Calculated properties

scheelite ZrGeO$_{4}$; vdW-DF3-opt2; volume per atom 10.6 Å³ per atom; vs lab value: volume = 10.41 Å³/atom (diffraction)
BaSm$_{2}$ZnO$_{5}$ [Pnma, #62]; HSE06 hybrid DFT; static k value 23.6; vs lab value: static permittivity = 19.5 (ceramic, microwave frequency)
ReO3-type ScF$_{3}$; MS2; theoretical bandgap 6.85 eV
Ce$_{6}$Si$_{4}$S$_{17}$ [P$\bar{1}$, #2]; r2SCAN meta-GGA; enthalpy of formation -1.73 eV per atom
K3Ta2AsSe11 [Cc], on the r2SCAN+rVV10 structure; LC-ωPBE; theoretical bandgap 6.56 eV
K$_{3}$Cr$_{2}$P$_{3}$S$_{12}$ [P2$_{1}$/c, #14]; r2SCAN+rVV10 (remark: in its own antiferromagnetic order); total magnetic moment per atom 0.00 μB per atom
NaIn(TeO$_{3}$)$_{2}$ [Pbca, #61]; MS2; enthalpy of formation -1.38 eV per atom
Cr2O3 [R-3c]; HSE06 hybrid DFT; effective isotropic shear modulus μ 126 GPa; aggregate Young's modulus 323 GPa; isotropic transverse contraction ratio 0.275; elastic stiffness coefficient c$_{11}$ 385 GPa; elastic stiffness coefficient c$_{12}$ 156 GPa; elastic stiffness coefficient c$_{13}$ 175 GPa; vs lab value: shear modulus = 123.2 GPa (eskolaite, single crystal, 298 K, isotropic average), Young's modulus = 276 GPa (probably elevated), Poisson's ratio = 0.266 (isotropic average of measured elastic constants), C11 = 374 GPa (single crystal), C12 = 148 GPa (eskolaite, 298 K), C13 = 175 GPa (eskolaite, 298 K)
TiBe$_{12}$ [I4/mmm, #139]; B3LYP; volume per atom 8.5 Å³ per atom
CsHoZnTe$_{3}$ [Cmcm, #63], geometry from r2SCAN plus rVV10 nonlocal correlation; mBJ (remark: 4f levels left out); theoretical direct band gap 2.11 eV; vs lab value: band gap = 2.12 eV (orthorhombic, approximate)
InF$_{3}$ [R$\bar{3}$c, #167]; r2SCAN+rVV10; unit-cell parameter a 5.126 Å; unit cell dimension c 14.723 Å; vs lab value: a = 5.419, c = 14.43 Å (VF3 type)
rock-salt LaP [Fm-3m]; r2SCAN0; theoretical bandgap 0.90 eV
WOCl$_{4}$ [I4, #79]; SCAN (remark: without LO-TO splitting); ω$_{max}$(Γ) 864 1/cm
K2AgVS4 [Fddd], on the r2SCAN+rVV10 structure; r2SCAN+rVV10 with independent particles and HSE06's gap, where absorption reaches 1 per μm (remark: by direct transitions alone, 0.12 eV above the indirect gap); theoretical opt. band gap 2.44 eV
Cu$_{3}$Mg(OH)$_{6}$Cl$_{2}$ [P$\bar{3}$m1, #164]; AM05; unit-cell parameter a 6.236 Å; unit cell dimension c 5.760 Å; vs lab value: a = 6.273, c = 5.747 Å (293 K, diffraction)
PtSe2 [P-3m1]; PET-OMAD, harmonic, on a structure that the potential relaxed and DFT didn't (remark: without LO-TO splitting); ω$_{max}$(Γ) 215 1/cm
U3Si [I4/mcm]; r2SCAN meta-GGA; total magnetic moment per atom 0.40 μB per atom
zero-dimensional perovskite Cs4PbBr6 [R-3c]; PBE+D3; highest zone-center phonon frequency with LO-TO splitting 126 1/cm
erlichmanite (OsS$_{2}$); HSEsol; unit-cell parameter a 5.570 Å; vs lab value: a = 5.61 Å (pyrite)
α-MoO$_{3}$; PBE+U (remark: it relaxed far from the starting structure; the highest polar mode's); zone-centre transverse optical phonon frequency 1025 1/cm
FeOCl [Pmmn]; vdW-DF3-opt2; elastic stiffness coefficient c$_{33}$ 35.2 GPa; elastic stiffness coefficient c$_{44}$ 13.1 GPa; elastic stiffness coefficient c$_{66}$ 46.9 GPa
AuGa$_{2}$ [Fm$\bar{3}$m, #225]; DFT (PBEsol); unit-cell parameter a 6.084 Å; vs lab value: a = 6.079 Å (polycrystal, X-ray diffraction)
scheelite SrWO$_{4}$; HSEsol (remark: without LO-TO splitting); ω$_{max}$(Γ) 965 1/cm; vs lab value: highest zone-centre phonon = 921 cm⁻¹ (room-temperature Raman scattering)
CaTa4O11 [P6322], on the r2SCAN structure; HSE06 hybrid DFT; theoretical bandgap 5.11 eV; vs lab value: band gap = 4.4 eV (powder)
demicheleite-(Cl) (BiSCl); r2SCAN meta-GGA; cohesive energy E$_{coh}$ 2.96 eV per atom
LuAg2 [I4/mmm]; vdW-DF-cx; volume per atom 19.6 Å³ per atom
CoBr2 [P-3m1]; LAK; volume per atom 26.0 Å³ per atom
Mo$_{2}$BC [Cmcm, #63]; r2SCAN meta-GGA; compressional wave velocity v$_{p}$ 8.30 km s⁻¹; transverse sound velocity v$_{t}$ 4.76 km s⁻¹; Debye temp. 721 K; vs lab value: Debye temperature = 529 K (orthorhombic, polycrystal, calorimetric, computed per mole of Mo atoms, not per all atoms)
α-Sn; vdW-DF2; zone-centre transverse optical phonon frequency 153 1/cm; zone-centre longitudinal optic mode frequency 153 1/cm; vs lab value: zone-centre TO phonon = 197 cm⁻¹ (α-Sn, diamond structure, degenerate with LO), zone-centre LO phonon = 6 THz (α, 90 K, inelastic neutron scattering)
BaGd$_{2}$ZnO$_{5}$ [Pnma, #62]; B3LYP; theoretical bandgap 4.98 eV
B2 RuAl [Pm$\bar{3}$m, #221]; MS2; effective isotropic shear modulus μ 116 GPa; aggregate Young's modulus 297 GPa; isotropic transverse contraction ratio 0.278; elastic stiffness coefficient c$_{11}$ 346 GPa; elastic stiffness coefficient c$_{12}$ 161 GPa; elastic stiffness coefficient c$_{13}$ 161 GPa; vs lab value: shear modulus = 106 GPa (polycrystal, experimental column of Table 8), Young's modulus = 267 GPa (B2), Poisson's ratio = 0.28 (polycrystal, experimental column of Table 8)
Au [Fm-3m]; MS2; volume per atom 16.9 Å³ per atom; vs lab value: volume = 16.96 Å³/atom (diffraction)